DFT results

When tantalum tungsten molybdenum arsenide (TaW10Mo3As) [P4mm] is calculated with DFT-r2SCAN, the formation energy per atom is -0.05 eV per atom. We ran DFT-r2SCAN on the W-Ni-Cu compound WNi5Cu3 [Pmmn] and found that its total magnetic moment per atom is 0.00 μB per atom. When magnesium cadmium telluride (Mg2CdTe3) [Cmc21] is calculated with r2SCAN+rVV10, the shear modulus is 13 GPa and the E-modulus is 35 GPa. We ran DFT-HSE06 on CaO7Te2 [P3121] and found that its calculated band gap is 1.89 eV. Experiment gives Ag2CdS4Si (Pmn21) a band gap of 2.56 eV (powder, diffuse reflectance). We ran DFT-HSE06 on Ag2CdS4Si [I-4] and found that its calculated Eg (direct) is 2.72 eV and its calculated Eg (with SOC) is 2.41 eV. We ran DFT-r2SCAN on SrTe2O7 [P31] and found that its D_calc is 5.52 g/cc, its energy relative to competing phases is 68 meV per atom and its cohesive energy per atom is 4.10 eV per atom. We ran DFT-r2SCAN on a (11-21) slab of Ni-Ag-Sn compound NiAg4Sn4 [P-6m2] (spin polarization neglected) and found that its surface energy σ is 0.72 J m⁻². We ran r2SCAN+rVV10 on the (112) surface of YAu2 [I4/mmm] and found that its E_vac − EF is 3.31 eV. We ran DFT-r2SCAN on lanthanum palladium boride (LaPd4B) [P6/mmm] and found that its compression modulus is 142 GPa. We ran DFT-HSE06 on cesium indium gallium oxide (Cs2InGaO4) [I-4] and found that its volume per atom is 19.5 Å3/atom. When a (110) slab of molybdenum nitride (Mo6N7) [Fm-3m] is calculated with DFT-r2SCAN, the surface energy σ is 2.13 J m⁻². We ran the study of a defect in DD-RSH-CAM (on r2SCAN's structures) on a vacant P site in P4SiSnZn2 [I-4] and found that its DD-RSH-CAM acceptor transition level of the defect relative to the valence band maximum is 1.31 eV, its ΔE between deepest V_anion level and nearest band edge (DD-RSH-CAM) is 0.87 eV and its donor level below the CBM (DD-RSH-CAM) is 1.16 eV. We ran G0W0@r2SCAN (with r2SCAN's spin-orbit coupling added) on GeO4Si [P3121] and found that its calculated smallest direct gap from G0W0 with spin-orbit coupling is 8.32 eV and its calculated energy of the minimum direct gap above Eg in G₀W₀ with SO coupling is 0.12 eV. When the (010) surface of Mg4MnTaN6 [Cm] is calculated with DFT-r2SCAN, the valence band maximum below the vacuum level is 3.60 eV. When barium niobium fluoride (Ba4Nb3F20) [Cc] is calculated with DFT-r2SCAN (remark: the magnetic order is undecided), the maximum local moment m_max is 0.51 μ_B, the saturation magnetisation μ_0M_s is 0.08 T and the energy by which FM order is favored over the best competing order is 0.0 meV per magnetic atom. We ran DFT-r2SCAN on hafnium antimonide (Hf2Sb) [I4/mmm] and found that its compression modulus is 123 GPa. We ran the study of a defect (r2SCAN, against HSE06's band edges) on a substitutional B impurity at the Si site in AlC3NSi3 [P3m1] and found that its mid-gap defect formation energy in the most favourable chemical-potential limit is 1.85 eV. When La5NSe4 [I4/m] is calculated with DFT-r2SCAN, the compression modulus is 75 GPa. We ran DFT-r2SCAN on cobalt telluride (CoTe3) [Im-3] and found that its D_calc is 6.88 g/cc, its energy relative to competing phases is 127 meV per atom, its cohesive energy per atom is 2.88 eV per atom and its electronic density of states at the Fermi level N(EF) is 0.19 per eV per atom. When MgPtTe [F-43m] is calculated with r2SCAN+rVV10, the shear modulus is 29 GPa and the E-modulus is 79 GPa. When thorium silver antimonide (Th5Ag2Sb) [I4/mcm] is calculated with r2SCAN+rVV10, the compression modulus is 79 GPa. When the Ru-Ir-Pt-Au compound Ru2IrPt2Au2 [I4/mmm] is calculated with DFT-r2SCAN, the D_calc is 18.37 g/cc, the energy relative to competing phases is 54 meV per atom, the cohesive energy per atom is 5.40 eV per atom and the electronic density of states at the Fermi level N(EF) is 0.94 per eV per atom. We ran HSEsol on La12O24Sn2SrTc [R-3] and found that its D_calc is 6.10 g/cc and its energy relative to competing phases is 99 meV per atom. When H in an interstitial position in gallium chloride (GaCl) [Cmcm] is calculated with the study of a defect (r2SCAN+rVV10, against HSE06's band edges), the mid-gap defect formation energy in the most favourable chemical-potential limit is 0.92 eV. We ran DFT-HSE06 on cobalt blue (Al2CoO4) and found that its volume per atom is 9.5 Å3/atom. When Sr4Sb6O19 [I23] is calculated with DFT-HSE06, the calculated band gap is 3.43 eV. We ran r2SCAN+U on manganese vanadium oxide (MnVO4) [Cmcm] and found that its shear modulus is 41 GPa and its E-modulus is 109 GPa. We ran DFT-r2SCAN on a (109) slab of Cu4Ge2PdRh4Zn7 [P4/mmm] (remark: on (109), next to Rh and Zn) and found that its r²SCAN co-adsorption energy of adjacent H2 fragments is -0.66 eV. When a (331) slab of Ti-Ni-Zn compound TiNiZn2 [F-43m] (spin polarization neglected) is calculated with DFT-r2SCAN, the surface energy σ is 1.88 J m⁻². We ran G0W0@r2SCAN (with r2SCAN's spin-orbit coupling added) on PbMo2O5(SeO3)2 [P-1] and found that its calculated smallest direct gap from G0W0 with spin-orbit coupling is 4.26 eV and its calculated energy of the minimum direct gap above Eg in G₀W₀ with SO coupling is 0.18 eV. We ran DFT-r2SCAN on HfTa3SiB3O16 [P-4m2] and found that its total magnetic moment per atom is 0.00 μB per atom. We ran DFT-r2SCAN on Li2Zn5As4 [P-42m] and found that its compression modulus is 64 GPa.